First-principles data

Mn₆Sn₆Zn in P6/mmm, hexagonal by DFT-PBE → lattice constant a 5.452 Å, cell length c 9.038 Å
MoTe₄W in P-6m2, hexagonal by PBE+D3(BJ) → lattice constant a 3.497 Å, cell length c 13.71 Å, ρ 9.037 g cm⁻³, ⟨dNN⟩ 2.720 Å
Ga5AlN6 in P31m, +1% uniaxial strain along [11-20] by DFT-PBE → lattice constant a 5.548 Å, cell length c 5.203 Å, ρ 5.468 g cm⁻³, ⟨dNN⟩ 1.943 Å, minimum first-shell coordination distance d_min of Al 1.907 Å, longest Al–neighbour distance in the first coordination sphere 1.912 Å
Co₃Fe₃Pt₂ in P-4m2, tetragonal, +0.5% biaxial strain parallel to (001) by DFT-PBE → lattice constant a 3.695 Å, cell length c 7.430 Å, ρ 12.02 g cm⁻³, ⟨dNN⟩ 2.601 Å, minimum first-shell coordination distance d_min of Pt 2.594 Å, longest Pt–neighbour distance in the first coordination sphere 2.647 Å
Hf₃O₈W in Cmmm, orthorhombic by DFT-PBE → lattice constant a 6.823 Å, lattice parameter b 6.905 Å, cell length c 6.342 Å, ρ 9.418 g cm⁻³, ⟨dNN⟩ 2.055 Å, minimum first-shell coordination distance d_min of Hf 2.073 Å
NiSiC in F-43m by DFT-PBEsol → lattice constant a 5.004 Å, ρ 5.238 g cm⁻³, ⟨dNN⟩ 2.167 Å
NaRh3Mn2O8 in R3m by PBE+U → lattice constant a 6.251 Å, cell length c 14.84 Å
O₄Sn₃Zn in P4mm, tetragonal by PBE+D3(BJ) → lattice constant a 3.871 Å, cell length c 9.182 Å, ρ 5.860 g cm⁻³, ⟨dNN⟩ 2.157 Å
Ge₂PbSnTe₅ in P3m1, trigonal, P3m1 ordering, 20% unlike pairs by rev-vdW-DF2 → lattice constant a 4.274 Å, cell length c 17.21 Å, ρ 6.764 g cm⁻³, ⟨dNN⟩ 2.969 Å
Co₃Fe₂Ni₃ in P-4m2, tetragonal, -1% biaxial strain parallel to (001) by DFT (LDA) → lattice constant a 3.428 Å, cell length c 6.888 Å, ρ 9.534 g cm⁻³, ⟨dNN⟩ 2.423 Å, minimum first-shell coordination distance d_min of Co 2.422 Å, longest Co–neighbour distance in the first coordination sphere 2.437 Å
AlAs₃Ga₅P₃ in Cm, monoclinic, -2% axial strain in the [100] direction by DFT-PBEsol → lattice constant a 16.74 Å, lattice parameter b 3.955 Å, cell length c 7.908 Å, ρ 4.519 g cm⁻³, ⟨dNN⟩ 2.375 Å, minimum first-shell coordination distance d_min of Ga 2.349 Å
Ni₂O₅Sb in I4₁/amd, tetragonal by PBE+U → lattice constant a 5.776 Å, cell length c 12.73 Å
InN₄Sc₃ in R-3m, rhombohedral by DFT-PBEsol → lattice constant a 3.207 Å, cell length c 31.10 Å, ρ 5.499 g cm⁻³, ⟨dNN⟩ 2.246 Å, minimum first-shell coordination distance d_min of Sc 2.226 Å, longest Sc–neighbour distance in the first coordination sphere 2.256 Å
Bi2O2Se in I4/mmm, +4.5% uniaxial strain along [001] by DFT-PBEsol → lattice constant a 3.843 Å, cell length c 12.70 Å, ρ 9.367 g cm⁻³, ⟨dNN⟩ 2.517 Å, minimum first-shell coordination distance d_min of Se 3.300 Å, longest Se–neighbour distance in the first coordination sphere 3.843 Å [measured: unstrained Bi2O2Se (I4/mmm): a = 3.886, c = 12.207 Å (high-resolution X-ray diffraction)]
O₄TiW in Cmmm, orthorhombic, -0.5% biaxial strain parallel to (100) by DFT-PBEsol → lattice constant a 6.634 Å, lattice parameter b 6.817 Å, cell length c 2.821 Å, ρ 7.699 g cm⁻³, ⟨dNN⟩ 1.963 Å, minimum first-shell coordination distance d_min of O 1.952 Å
Cu2SSe in P3m1 by DFT-PBE → lattice constant a 3.890 Å, cell length c 17.08 Å, ρ 5.300 g cm⁻³, ⟨dNN⟩ 2.300 Å, minimum first-shell coordination distance d_min of Cu 2.246 Å, longest Cu–neighbour distance in the first coordination sphere 2.400 Å
Mn3Ir in P63/mmc by DFT-PBE → lattice constant a 5.167 Å, cell length c 4.041 Å, ρ 12.69 g cm⁻³, ⟨dNN⟩ 2.460 Å, minimum first-shell coordination distance d_min of Mn 2.425 Å, longest Mn–neighbour distance in the first coordination sphere 2.742 Å [measured: Mn3Ir (L12 (AuCu3 type), Pm-3m): density = 11070 kg/m³]
F₃Y in Pnma, orthorhombic by DFT-PBE → lattice constant a 6.203 Å, lattice parameter b 6.921 Å, cell length c 4.790 Å, ρ 4.713 g cm⁻³, ⟨dNN⟩ 2.251 Å [measured: a = 6.367, b = 6.858, c = 4.393 Å (orthorhombic beta-F3Y type, 293 K, Pnma setting, X-ray diffraction, on the paper's own axes), density = 5.069 g/cm³ (orthorhombic F3Y type, X-ray density, X-ray diffraction)]
AgAl₃ in C2/m, monoclinic, input structure in space group P-1 by DFT-PBE → lattice constant a 18.87 Å, lattice parameter b 2.882 Å, cell length c 4.957 Å, ρ 4.668 g cm⁻³, ⟨dNN⟩ 2.841 Å, β (conventional cell) 94.76 °
TaWSe4 in P-6m2, +1% biaxial strain in the (0001) plane by rev-vdW-DF2 → lattice constant a 3.410 Å, cell length c 12.92 Å, ρ 8.689 g cm⁻³, ⟨dNN⟩ 2.582 Å, minimum first-shell coordination distance d_min of Ta 2.598 Å, longest Ta–neighbour distance in the first coordination sphere 2.598 Å [measured: unstrained W0.50Ta0.50Se2 (alloy, CdCl2 type, R-3m): density = 8.999 g/cm³ (powder, X-ray density)]
ScB4N5 in R3m by DFT-PBEsol → lattice constant a 2.677 Å, cell length c 34.62 Å, ρ 3.668 g cm⁻³, ⟨dNN⟩ 1.602 Å
InAlPAs in Pmm2, -1% uniaxial strain along [100] by DFT-PBEsol → lattice constant a 4.026 Å, lattice parameter b 4.094 Å, cell length c 5.803 Å, ρ 4.299 g cm⁻³, ⟨dNN⟩ 2.447 Å, minimum first-shell coordination distance d_min of As 2.460 Å
B₂NP in Cm, monoclinic, -0.75% biaxial strain parallel to (001) by DFT-PBEsol → lattice constant a 10.64 Å, lattice parameter b 2.852 Å, cell length c 6.976 Å, ρ 3.259 g cm⁻³, ⟨dNN⟩ 1.682 Å, minimum first-shell coordination distance d_min of B 1.540 Å
GeSe, two-dimensional crystal by DFT-PBEsol → lattice constant a 3.944 Å, lattice parameter b 4.044 Å, ⟨dNN⟩ 2.504 Å, vertical height h between the lowest and highest atoms 2.651 Å, minimum first-shell coordination distance d_min of Se 2.504 Å, longest Se–neighbour distance in the first coordination sphere 2.994 Å
3R-S₂Ta, under an applied pressure of 1 GPa by r2SCAN+D3(BJ) → lattice constant a 3.311 Å, cell length c 18.02 Å, ρ 7.138 g cm⁻³, ⟨dNN⟩ 2.462 Å, minimum first-shell coordination distance d_min of Ta 2.461 Å, longest Ta–neighbour distance in the first coordination sphere 2.464 Å [measured: S2Ta (3-layer polytype, R3m) at ambient pressure: a = 3.32, c = 17.94 Å (powder X-ray diffraction); S2Ta (hexagonal, P63/mmc) at ambient pressure: density = 6.86 g/cm³]
GeO₄Si in F-43m, cubic by DFT-PBEsol (remark: doubtful) → lattice constant a 7.684 Å, mean distance d_avg of the 4 nearest atoms from the Ge site 1.716 Å
ScBi2GaO6 in R3, -1.5% uniaxial strain along [0001] by DFT-PBEsol → lattice constant a 5.630 Å, cell length c 13.81 Å, ρ 8.262 g cm⁻³, ⟨dNN⟩ 2.062 Å, minimum first-shell coordination distance d_min of Bi 2.316 Å, longest Bi–neighbour distance in the first coordination sphere 2.475 Å
cubic Y2O3 in Ia-3, at 8 GPa by DFT-PBEsol → lattice constant a 10.37 Å, ρ 5.375 g cm⁻³, ⟨dNN⟩ 2.199 Å, minimum first-shell coordination distance d_min of Y 2.195 Å, longest Y–neighbour distance in the first coordination sphere 2.295 Å, relative volume variation -4.718 % [measured: Y2O3 (cubic, Ia-3) at ambient pressure: a = 10.604 Å (X-ray diffraction), density = 5.03 g/cm³ (theoretical density)]
NiPdZn₂ in P4/mmm, tetragonal by DFT-PBE → lattice constant a 3.033 Å, cell length c 5.780 Å, ρ 9.239 g cm⁻³, ⟨dNN⟩ 2.558 Å
MnNiF4 in Cmmm, +1.5% biaxial strain in the (100) plane by DFT-PBEsol → lattice constant a 6.616 Å, lattice parameter b 6.824 Å, cell length c 3.194 Å, ρ 4.368 g cm⁻³, ⟨dNN⟩ 2.035 Å, minimum first-shell coordination distance d_min of Ni 2.031 Å
Cd₄Mg₂Se₃Te₃ in P3m1, trigonal, under an applied pressure of 3 GPa by DFT-PBEsol → lattice constant a 4.342 Å, cell length c 21.25 Å, ρ 5.350 g cm⁻³, ⟨dNN⟩ 2.624 Å, minimum first-shell coordination distance d_min of Te 2.692 Å, longest Te–neighbour distance in the first coordination sphere 2.769 Å
FeMn in P4/mmm, tetragonal, +0.8% axial strain in the [001] direction by DFT-PBEsol (remark: doubtful) → lattice constant a 2.416 Å, cell length c 3.461 Å, ρ 9.103 g cm⁻³, ⟨dNN⟩ 2.416 Å, minimum first-shell coordination distance d_min of Fe 2.416 Å, longest Fe–neighbour distance in the first coordination sphere 2.432 Å